As measured, CdTe (F-43m) has a volume of 34.01 Å³/atom (diffraction). At the LDA level, B1 CdTe (remark: doubtful) shows a mean atomic volume of 26 A^3/atom.

According to MACE-MPA-0 (machine-learned potential), TaNbW2Mo2 (Amm2) (-1.6% biaxial strain in the (100) plane) has a mean atomic volume of 16 A^3/atom.

At the PBEsol level, NbWTi2O8 (No. 6) shows a mean atomic volume of 11 A^3/atom.

According to vdW-DF-C09, HfTiN2 (No. 59) has a mean atomic volume of 10 A^3/atom.

According to PBE, ZnCd3O4 (No. 221) has a mean atomic volume of 13 A^3/atom.

Experimentally, SnTe (Fm-3m) has a volume of 31.45 Å³/atom (diffraction). At the rVV10 level, SnTe (No. 62) shows a mean atomic volume of 34 A^3/atom.

According to SevenNet-0 (machine-learned potential), Al8C3Si3 (No. 12) (remark: doubtful: it relaxed to a cell whose proportions differ from the given one's by over 8%) has a mean atomic volume of 15 A^3/atom.

According to CHGNet 0.3.0 (machine-learned potential), Mn4ZnO8 (C2/m) (+0.8% biaxial strain in the (001) plane) has a mean atomic volume of 12 A^3/atom.

When unstrained CaFCl (P4/nmm) is measured, the volume is 17.23 Å³/atom (diffraction). According to PBE, CaFCl (No. 194) (-0.75% uniaxial strain along [1-100]) has a mean atomic volume of 19 A^3/atom.

At the PBEsol level, PdCuNiSn (No. 25) shows a mean atomic volume of 14 A^3/atom.

At the PBE+D3(BJ) level, As2AlB3N6 (No. 156) shows a mean atomic volume of 11 A^3/atom.

According to PBE, Ni2CuAs (P-3c1) has a mean atomic volume of 13 A^3/atom.